DFT results

According to r2SCAN+rVV10, Be$_{2}$ThB$_{2}$O$_{7}$ (Pmn2$_{1}$, orthorhombic) has a theoretical minimum direct energy gap of 4.97 eV.

According to r2SCAN+rVV10, In4SeS3 (Cc) has a formation energy of -0.68 eV/atom.

At the DFT-r2SCAN level, ScAsO$_{4}$ (Cmmm, orthorhombic) (temperature: 300) shows a lattice contribution to the c-axis thermal conductivity at 300 K from Boltzmann transport theory at the r2SCAN level of 31.61 W/mK.

At the r2SCAN, from the Fermi surface level, Sr$_{2}$AlGeO$_{6}$ (Fm$\bar{3}$m, cubic) shows a directionally averaged Drude plasma energy of 2.32 eV.

According to DFT-r2SCAN, the (21-30) surface of LuYO3 (P63/mmc) has a surface energy of 1.41 J/m^2.

According to r2SCAN+U with independent particles and HSE06's gap, LaMoO$_{3}$ (Pnma, orthorhombic) (gap: HSE06, wavelength: 589, thickness: 500) has a spread in the absorption edge across light polarizations of 0.10 eV, an α at λ = 589 nm of 0.00 per μm, a theoretical maximum solar cell efficiency for a film 500 nm thick of 4.0 %, an ε$_{∞}$ (IPA) of 5.41 and a reciprocal dispersive power of 13.0.

At the r2SCAN+rVV10 level, Tb3HfS6 (P21/m) (remark: 4f moments left out) shows a net spin moment of 0.00 μB/atom.

According to DFT-HSE06, PdS2 (R-3m) has a theoretical band gap of 0.81 eV. When PdS2 (Pbca) is measured, the band gap is 0.7 eV.

At the r2SCAN+rVV10 level, the HgCd$_{3}$Se$_{4}$(110) surface (P$\bar{4}$3m, cubic) shows a surface energy of 0.43 J/m^2.

At the DFT-r2SCAN level, In$_{2}$Nb$_{4}$O$_{11}$ (R$\bar{3}$c, rhombohedral) shows a formation energy of -2.53 eV/atom.

At the linear response in r2SCAN level, RuB$_{2}$ (Pmmn, orthorhombic) (spin-orbit: if heavy) shows a λ$_{e}$-ph of 0.39. In the lab, RuB2 (Pmmn) shows an electron–phonon coupling constant of 0.37 (polycrystal, by McMillan's formula, McMillan formula).

At the AMSET without the carriers' screening of phonons (r2SCAN's bands fitted to HSE06's, with spin-orbit coupling) level, AlPTe$_{4}$ (P$\bar{4}$2c, tetragonal) (temperature: 900, bands: hse06, carriers: electrons, doping: 19) shows a μ$_{e}$ (AMSET, 900 K) of 11 cm² V⁻¹ s⁻¹, an electron mobility μ$_{e}$ at 900 K along the second-highest-mobility axis (AMSET) of 9 cm² V⁻¹ s⁻¹, a Fröhlich scattering fraction for electrons in the impurity-free crystal at 900 K of 94 %, an electron POP scattering rate at 900 K (undoped crystal) of 233.6 per ps, an electron drift mobility μ computed using AMSET at a carrier density of 10¹⁹ cm⁻³ and 900 K of 10 cm² V⁻¹ s⁻¹ and an electron conductivity σ$_{n}$ at 900 K (10¹⁹ electrons/cm³, AMSET) of 16 S/cm.

At the r2SCAN+U level, WO$_{3}$ (P2$_{1}$/c, monoclinic) shows a formation energy with respect to competing phases of -55 meV atom⁻¹.

At the HSE06, on the structure from r2SCAN+U level, LiNbO3-type FeScO3 (R3c) shows an electronic dielectric constant of 4.93.

At the DD-r2SCANH with spin-orbit coupling level, In2Al3Sb5 (C2221) shows a DD-r²SCANH E$_{g}$(min. direct) − E$_{g}$(fundamental) of 0.03 eV.

At the DFT-r2SCAN level, PbLa$_{4}$Si$_{3}$O$_{13}$ (P6$_{3}$, hexagonal) shows a density of 5.88 g/cm3, a formation energy with respect to competing phases of -19 meV atom⁻¹ and an atomisation energy per atom of 6.65 eV/atom.

At the DFT-r2SCAN level, 3C-AlN shows a bulk modulus K of 210 GPa. Measurements on AlN (wurtzite, P63mc) find a bulk modulus of 210 GPa (derived from measured elastic constants).

According to Meep, on r2SCAN, Nb$_{8}$Mo$_{6}$O$_{7}$ (P4/mmm, tetragonal) has a wire-grid PER at 365 nm of 33.5 dB and a transmission of the wire grid at 365 nm of 65 %.

At the GW (G0W0 from r2SCAN) level, Al4C3 (P-3m1) shows a theoretical band gap of 1.53 eV. Experimentally, Al4C3 (R-3m) has a band gap of 2.3 eV (single crystal, optical absorption).

At the DFT-r2SCAN level, HgZnSe$_{2}$ (P4$_{1}$22, tetragonal) shows a net spin moment of 0.00 μB/atom.

At the DFT-PBEsol level, Sc4B4CO (R3m) shows a formation energy of -1.28 eV/atom.

According to r2SCAN+rVV10, the (O$_{2}$)NbF$_{6}$(121) surface (Immm, orthorhombic) (remark: perhaps lowered by a distortion) has a surface energy of 0.11 J/m^2.

At the r2SCAN+rVV10 level, AgBi4Cu3O4S4 (P-42m) shows a net spin moment of 0.00 μB/atom.

According to r2SCAN+U, FeAuO$_{2}$ (P4$_{1}$2$_{1}$2, tetragonal) has a volume per atom of 15.8 Å³ per atom.